With HSE06, we obtain for LiCuSiS3 (P2_1, no. 4) a computed band gap of 3.09 eV. Experimentally, Li2MnO3 (C2/m) has an ordered moment of 2.345 μB (for Mn, 6 K, neutron powder diffraction). Calculations on layered Li2MnO3 (C2/m) with r2SCAN+rVV10 yield a largest atomic magnetic moment of 2.47 μ_B, a saturation magnetic polarisation Js of 0.00 T and a lowest energy among non-FM spin configurations, referenced to FM of -1 meV per magnetic atom. Calculations on BaCu4Ag (Cmmm, no. 65) (compare: mixture) with RPBE yield a V0 (RPBE) of 19.29 Å³ per atom and a RPBE formation energy of -0.033 eV/atom. With r2SCAN, we obtain for HfNbO4 (P2_1/c, no. 14) a heat of formation of -3.23 eV/atom. With r2SCAN+rVV10, we obtain for KBa3Zr3O8F3 (P4/nmm) (no spin) a heat of formation of -3.69 eV/atom. Calculations on NaAgNi2V2O8 (P2_1/m, no. 11) with HSE06 yield a computed band gap of 3.52 eV. Calculations on Li2Mg7Zn3O11 (P4/mmm, no. 123) with r2SCAN yield a magnetic moment of 0.00 μB/atom. Experimentally, BiAsO4 (I41/a) has a density of 7.64 g/cm³ (tetrarooseveltite, scheelite type, from X-ray cell). With HSE06, we obtain for β-bismuth arsenate a computed smallest direct band-gap energy Eg,dir of 4.58 eV, a computed band gap including spin-orbit coupling of 3.86 eV, a density of 7.62 g/cm^3 and an energy relative to the most stable decomposition products of 17 meV atom⁻¹.